DFT results

Crystal, Symmetry, System, Functional, Remark, Top optical phonon [cm⁻¹], experiment
CIN, R3m, -, vdW-DF2, without LO-TO splitting, 2169, "highest zone-centre phonon = 2172 cm⁻¹ (78 K, Raman)"
Nb2MoAlC2, P63mc, -, GGA-PBEsol, without LO-TO splitting, 690, -
triclinic HfZr₂Se₃S₃, P1, -, MACE-MPA-0+D3(BJ) (machine-learned potential), without LO-TO splitting, 301, -
rhombohedral La₂GaTe, R-3m, -, GGA-PBEsol, without LO-TO splitting, 159, -
karrooite (MgTi2O5), Cmcm, -, r²SCAN, without LO-TO splitting, 790, "highest zone-centre phonon = 784 cm⁻¹ (at room temperature, by Raman spectroscopy, on a powder)"
tetragonal CuRh₃, P4/mmm, -, GGA-PBEsol, without LO-TO splitting, 261, -
tetragonal La₂CdO₂, I4/mmm, -, r²SCAN, without LO-TO splitting, 384, -
Sc2Zn3Ge, R-3m, -, MACE-MPA-0 (machine-learned potential), without LO-TO splitting, 253, -
SrGeS2, R-3m, -, HSE, without LO-TO splitting, 257, -
orthorhombic Au₃Cu₅, Cmmm, under 6 GPa pressure, PET-MAD-S 1.6 (machine-learned potential), without LO-TO splitting, 222, -
trigonal NbWSiC₃, P3m1, +0.8% equibiaxial strain in (10-10), PET-OMat-S (machine-learned potential), without LO-TO splitting, 704, -
tetragonal ordered Ta₄Al₀.₅Ga₀.₅Ge, P422, -2.4% equibiaxial strain in (001), PET-OMAD-S (machine-learned potential), without LO-TO splitting, 411, -
rhombohedral Ca₂HgO₃, R-3m, -, GGA-PBEsol, without LO-TO splitting, 676, -
tetragonal Ga₃B₄P₇, I-4m2, under 3 GPa pressure, HSE, without LO-TO splitting, 754, -
monoclinic Sr₂CrNbO₆, C2/m, under 2 GPa pressure, GGA-PBEsol, not the ground state; without LO-TO splitting, 814, -
SrInAlTeSe3, Aem2, -, r²SCAN, without LO-TO splitting, 371, -